Simulation summary

Q: What does DFT (PBEsol) give for TiMo5 [C2/m]?
A: The average DOS within approximately ±0.2 eV of the Fermi level is 0.546 states/eV per atom, the ħω_p (directional average) is 6.508 eV and the ⟨ρλ⟩ (orientational average) is 8.350 10⁻¹⁶ Ω m².

Task: estimate the r2SCAN meta-GGA result for Ga4AlBN2As4 [Cm].
Answer: density 5.164 g/cm^3, average nearest-neighbor distance 2.098 angstrom, lattice parameter along the a axis 19.02 angstrom, unit cell dimension b 3.611 angstrom, cell parameter along the c axis 6.390 angstrom and interaxial angle β in the conventional cell 109.2 deg

Q: What does SevenNet-0 (machine-learned potential) give for hexagonal CaPdO₃ [P6₃22]?
A: The elastic stiffness constant C44 is 38.47 GPa, the νH is 0.339, the polycrystalline longitudinal elastic wave velocity vl is 5.407 km s⁻¹, the transverse elastic wave velocity in the polycrystal is 2.671 km s⁻¹ and the Debye temperature (elastic) is 371.2 K.

Q: What does DFT (PBEsol) give for rock salt CsF ((001)-plane biaxial strain: +0.75%) (remark: without LO-TO splitting)?
A: The highest phonon wavenumber at q = 0 (without LO–TO splitting) is 120 1/cm.
In the lab, CsF (Fm-3m) shows a highest zone-centre phonon of 127 cm⁻¹ (film, far-infrared transmission).

Task: estimate the r2SCAN meta-GGA result for rhombohedral CuZn₅ [R32].
Answer: density 8.063 g/cm^3, average nearest-neighbor distance 2.621 angstrom, lattice parameter along the a axis 4.689 angstrom, cell parameter along the c axis 12.67 angstrom and mean distance d_avg of the 12 nearest atoms from the Cu site 2.663 angstrom

Task: estimate the MACE-MPA-0 (machine-learned potential) result for rhombohedral Cr₃N₂ [R3̄m] (-1.6% axial strain in the [11̄00] direction).
Answer: V/N 8.8 Å3/atom

Q: What does HSE06 hybrid DFT give for tetragonal TaPt₂Ag [I4/mmm]?
A: The elastic stiffness constant C13 is 197.4 GPa, the elastic stiffness constant C33 is 383.5 GPa, the elastic stiffness constant C44 is 122.9 GPa, the νH is 0.333, the polycrystalline longitudinal elastic wave velocity vl is 4.530 km s⁻¹ and the transverse elastic wave velocity in the polycrystal is 2.265 km s⁻¹.

Task: estimate the SevenNet-l3i5 (machine-learned potential) result for rhombohedral Ti₂GaS [R3m].
Answer: compression modulus 121 GPa

Task: estimate the DFT (PBEsol) result for SrGaAlTeSe3 [Aem2].
Answer: effective mass of electrons 0.30 m_e

Task: estimate the mBEEF result for delafossite AgInO2 [R-3m] (-3% uniaxial strain along [11-20]).
Answer: calculated electronic band gap 0.63 eV
Experimentally, unstrained AgInO2 (3-layer polytype, R-3m) has a band gap of 2.1 eV (powder, diffuse reflectance).

Task: estimate the PET-OMAD-S (machine-learned potential) result for orthorhombic InGa₂Al₂As₅ [Imm2].
Answer: formation enthalpy -0.33 eV/atom

Task: estimate the DFT (PBEsol) result for trigonal HfZrSnC [P3̄m1] (remark: doubtful).
Answer: room-temperature resistivity 17.3 μΩ-cm